Calculated properties

Hg3Sc2S6 (R-3) was studied in r2SCAN+rVV10, with faces that a learned potential relaxed and DFT didn't, where its formation energy of a 5 nm particle, from slabs that a learned potential relaxed and DFT didn't equals -0.892 eV per atom.
VW8In (R3m) was studied in r²SCAN, where its shear modulus equals 127 GPa and its Young's modulus equals 329 GPa.
As measured, SnNb2O6 (C2/c) has an optical gap of 2.33 eV (roughly, with about 2.45 eV in most powders from a flux, at an unstated temperature, by diffuse reflectance). Within HSE06, foordite (SnNb$_{2}$O$_{6}$) is found to have a calculated least direct gap of 2.57 eV and a calculated band gap with spin-orbit coupling of 2.45 eV.
Na$_{3}$Dy$_{4}$Cu$_{24}$PdO$_{32}$ (#8) was studied in r2SCAN+U, where its energy of formation equals -1.3 eV per atom.
In the lab, WSi2 (I4/mmm) shows a bulk modulus of 222 GPa. WSi$_{2}$ (#15) was studied in r²SCAN, where its bulk modulus equals 235 GPa.
WPt (#59) was studied in r²SCAN, where its net moment equals 0.0 μB per atom.
Ag$_{12}$Ge$_{6}$OS$_{12}$ (#1) was studied in r²SCAN, where its volume equals 22 Å³ per atom.
Within PBEsol, the CaRh$_{3}$Zn$_{2}$(21$\bar{3}$2) surface (#191) is found to have a surface energy of 1.6 J/m².
Within r2SCAN+rVV10, BiCu$_{3}$Ni$_{4}$O$_{12}$ (#204) is found to have a shear modulus of 98 GPa and a Young's modulus of 257 GPa.
Within r²SCAN, PdSn$_{4}$ (#152) is found to have a shear modulus of 24 GPa and a Young's modulus of 64 GPa.
The (010) surface of TeO2 (P21/c) was studied in r²SCAN, where its ionization potential equals 6.0 eV.
Within r2SCANh, ZnAlBO$_{4}$ (#62) is found to have a calculated band gap of 6.1 eV.
Within r²SCAN, Ba$_{16}$OsW$_{7}$O$_{40}$ (#8) is found to have an energy of formation of -2.9 eV per atom.
Within HSE06, Na$_{6}$O$_{2}$Te (#55) is found to have a net moment of 0.0 μB per atom.
The (0001) surface of Pd20Te7 (R-3) was studied in r²SCAN, where its work function equals 4.7 eV.
Within r2SCAN+rVV10, Cs2Li4SrGe24P24 (P4/m) is found to have an energy of formation of -0.2 eV per atom.
Within r²SCAN, Gd3Lu4ScH8O8 (P-4) is found to have a bulk modulus of 136 GPa.
KBiSi$_{2}$O$_{4}$ (#164) was studied in r²SCAN, where its density equals 3.82 g/cm³, its energy above competing phases equals 69 meV/atom, its cohesive energy equals 5.31 eV/atom and its states at Fermi level equals 0.11 per eV per atom.
Within r2SCAN+rVV10, the PdXe$_{35}$(21$\bar{3}$1) surface (#187) (remark: perhaps lowered by a distortion) is found to have a surface energy of 0.0 J/m².
In experiments on VBO3 (R-3c), the saturation moment per atom is 0.362 μB (single crystal, static magnetisation). Within r2SCAN+U, calcite-type VBO$_{3}$ is found to have a largest atomic moment of 1.61 μB, a magnetisation of 0.52 T and a lead of parallel spins over the best other order of 7 meV per magnetic atom.
Within r²SCAN, Mg3Pt17Ga4 (I4/mmm) is found to have a net moment of 0.0 μB per atom.
The (100) surface of anatase TiO2 (I41/amd) (on: cation) was studied in r2SCAN+U, where its adsorption energy of H2O on a metal or metalloid ion equals -0.72 eV, its adsorption energy of NH3 on a metal or metalloid ion equals -0.91 eV and its adsorption energy of H2O on a metal or metalloid ion less that of NH3 equals 0.19 eV.
A beryllium substitutional on aluminum in MgAl$_{2}$Te$_{2}$S$_{2}$ (#5) was studied in the study of a defect (r2SCAN+rVV10, against HSE06's band edges, with one trapped carrier's self-interaction removed), where its defect's formation energy in mid-gap, under the growth that favours it equals 0.63 eV.
Within r²SCAN, K$_{2}$TiO$_{3}$ (#63) is found to have a shear modulus of 28 GPa and a Young's modulus of 73 GPa.